DFT results

According to LDA, RhRu2 (10-11) [P-3m1] (thickness t = 11.0 Å) has a work function of 4.73 eV.
According to RPBE+D3, anti-ThCr2Si2-type La2BiO2 (100) (thickness t = 4.1 Å) has a work function of 3.41 eV.
According to WC, epsilon-dititanium nitride (100) (thickness t = 7.4 Å) has a work function of 2.49 eV.
According to PW91, the (10-10) surface of WN [P63mc] (10.0 Å film) has a work function of 4.83 eV. In experiments on WN (phase not stated), the work function is 5 eV.
According to LDA, a sheet of graphite (carbon) [P63/mmc] (number of layers: 2) (remark: doubtful) has a work function of 4.58 eV. Experimentally, C (graphene monolayer, P63/mmc) has a work function of 4.47 eV (monolayer, UPS).
According to LDA, NiZnGa4 (100) [C2/m] (thickness t = 10.0 Å) has a work function of 4.41 eV.
According to PBEsol, the (11-20) face of cadmium tin diarsenide (CdSnAs2) [R-3m] (thickness t = 6.0 Å) has a work function of 4.51 eV.
According to PBEsol, ZrOs2 (10-10) [P63/mmc] (thickness t = 13.4 Å) has a work function of 4.01 eV.